Q: What does r2SCAN give for Mn3GaN (Pm-3m) (+1.6% biaxial strain in the (001) plane)?
A: The density of states within about 0.2 eV of the Fermi level is 0.624 states/eV per atom, the spin polarisation near the Fermi level is -38.15 % and the largest spin moment on one atom is 2.963 μB.
In the lab, unstrained Mn3GaN (cubic, Pm-3m) shows an ordered moment of 2.34 μB (for Mn, 4.2 K).

Task: estimate the MACE-MPA-0 (machine-learned potential) result for RuCoNiSi₆ (I4mm, no. 107).
Answer: shear modulus (Hill average) 38.64 GPa, Young's modulus (Hill average) 107.9 GPa, elastic constant C11 225.0 GPa, elastic constant C12 118.3 GPa, elastic constant C13 169.5 GPa and elastic constant C33 214.1 GPa

Q: What does MS2 give for VTiSi₂ (Cmmm, no. 65) (+1.5% uniaxial strain along [001]) (remark: doubtful)?
A: The mean Fermi velocity is 3.554 10⁵ m/s.

Task: estimate the LDA result for orthorhombic Ag₂SO₄ (remark: doubtful: it includes the strain energy of another functional's geometry).
Answer: formation energy -1.06 eV/atom
Measurements on it find a formation enthalpy of -716 kJ/mol, or -1.06 eV/atom (298.15 K, evaluated thermochemical table).

Q: What does revPBE give for AlSi₂Se₆ (C222, no. 21) (remark: doubtful: it includes the strain energy of another functional's geometry)?
A: The formation energy is -0.21 eV/atom.

Q: What does MACE-MPA-0 (machine-learned potential) give for Li₄NbO₄ (I4/m, no. 87)?
A: The volume is 11.0 Å³/atom.

Q: What does MACE-MPA-0 (machine-learned potential) give for SnOS (P2₁3, no. 198)?
A: The bulk modulus is 88 GPa.

Q: What does PBE+D3 give for BiSb3Se4Te2 (Pm) (+1.6% biaxial strain in the (001) plane)?
A: The energy relative to the unstrained cell is 3.365 meV/atom and the mean in-plane stress, positive in tension is 1.141 GPa.

Task: estimate the MACE-MPA-0 (machine-learned potential) result for Pt₃Zn₃AlPb (Amm2, no. 38) (remark: doubtful: it relaxed to a cell whose proportions differ from the given one's by over 8%).
Answer: lowest optical phonon at the zone centre (negative if imaginary) 30.79 cm⁻¹

Task: estimate the PBE result for ordered W₀.₅Mo₀.₅Co₃ (P6̄m2, no. 187).
Answer: volume 11.5 Å³/atom

Task: estimate the r2SCAN+D3(BJ) result for MgSn2ZnO4 (P4/nmm).
Answer: mean electron effective mass 0.41 m_e

Q: What does HSEsol give for LuFe₂O₄ (R3̄m, no. 166) (spins alternating (10-10) planes)?
A: The largest spin moment on one atom is 3.623 μB.

Q: What does PBE+U give for NiSeO3 (Pnma)?
A: The volume is 11.4 Å³/atom.

Task: estimate the PBE result for Cu2InAlO4 (P2/m).
Answer: mean electron effective mass 0.55 m_e

Q: What does LDA give for Cs₂O (R3̄m, no. 166)?
A: The mean electron effective mass is 0.35 m_e.

Q: What does r2SCAN give for VO₂(R) (remark: doubtful)?
A: The lattice constant a is 4.569 Å, the lattice constant c is 2.774 Å, the density is 4.757 g/cm³, the mean distance to the nearest neighbour is 1.903 Å, the shortest distance from O to its first shell of neighbours is 1.903 Å and the longest distance from O to its first shell of neighbours is 1.927 Å.
When it is measured, a = 4.554, c = 2.856 Å (tetragonal VO2(R), above the 68 C transition) and the density is 4.65 g/cm³ (C4 (rutile type)).

Task: estimate the HSEsol result for CsCu₂Br₃ (Cmcm, no. 63) (at 3 GPa).
Answer: calculated band gap 3.06 eV
As measured, CsCu2Br3 (Cmcm) at ambient pressure has an optical gap of 3.89 eV (powder, photoluminescence excitation peak at room temperature).

Task: estimate the LDA result for CoCu (Pm3̄m, no. 221) (remark: doubtful: it includes the strain energy of another functional's geometry).
Answer: energy relative to the P2/m structure 127.3 meV/atom

Task: estimate the PBEsol result for a 2D form of C (-2.4% biaxial strain in its plane).
Answer: energy relative to the unstrained cell 42.61 meV/atom and mean in-plane stress, positive in tension -11.37 N/m

Q: What does r2SCAN give for NbW₃CN₃ (P3m1, no. 156) (on the lattice of VW3CN3)?
A: The calculated band gap is 0.00 eV.

Q: What does PBEsol give for ZnHfSi₂O₇ (C2, no. 5)?
A: The volume is 11.5 Å³/atom.

Q: What does LDA give for 2H-GaSb (remark: without LO-TO splitting)?
A: The highest zone-center phonon frequency is 229 cm-1.
Measurements on GaSb (zinc blende, F-43m) find a highest zone-centre phonon of 225.6 cm⁻¹ (Raman scattering).

Q: What does r2SCAN give for Cs₂PtC₂ (P3̄m1, no. 164)?
A: The lattice constant a is 5.692 Å, the lattice constant c is 5.212 Å, the density is 5.505 g/cm³ and the mean distance to the nearest neighbour is 2.233 Å.
As measured, it has a = 5.63, c = 5.229 Å (diffraction).

Task: estimate the MACE-MPA-0 (machine-learned potential) result for Fe₂Co₂PtNi₃ (P4mm, no. 99).
Answer: elastic constant C44 125.5 GPa

Task: estimate the optB88-vdW result for YVSe₄ (P6̄m2, no. 187) (on the lattice of BiVSe4).
Answer: calculated band gap 0.00 eV

Q: What does PBE give for Li₆CSe (P6̄m2, no. 187) (at 12 GPa)?
A: The density of states within about 0.2 eV of the Fermi level is 0.104 states/eV per atom.

Task: estimate the revPBE result for TaNb2N3 (C2/m) (at 7.5 GPa).
Answer: volume 10.8 Å³/atom

Task: estimate the Stillinger-Weber (force field) result for CdZnSeTe (R3m, no. 160) (+1% uniaxial strain along [1-100]).
Answer: lowest optical phonon at the zone centre (negative if imaginary) 68.69 cm⁻¹

Q: What does PET-OMAD-S (machine-learned potential) give for Mo₂Re₂ZnAl (Cm, no. 8) (remark: without LO-TO splitting)?
A: The highest zone-center phonon frequency is 350 cm-1.

Q: What does PET-OMAD-S (machine-learned potential) give for Sc₃Al₂BN₆ (Cm, no. 8)?
A: The volume is 11.9 Å³/atom.

Q: What does MACE-MPA-0+D3(BJ) (machine-learned potential) give for CSiO₄ (F4̄3m, no. 216)?
A: The longitudinal speed of sound in a polycrystal is 11.40 km/s, the transverse speed of sound in a polycrystal is 5.722 km/s and the elastic Debye temperature is 804.7 K.

Task: estimate the SevenNet-0 (machine-learned potential) result for Nb₂O₅ (Pmm2, no. 25).
Answer: volume 13.0 Å³/atom
As measured, Nb2O5 (C2/c) has a volume of 11.91 Å³/atom (diffraction).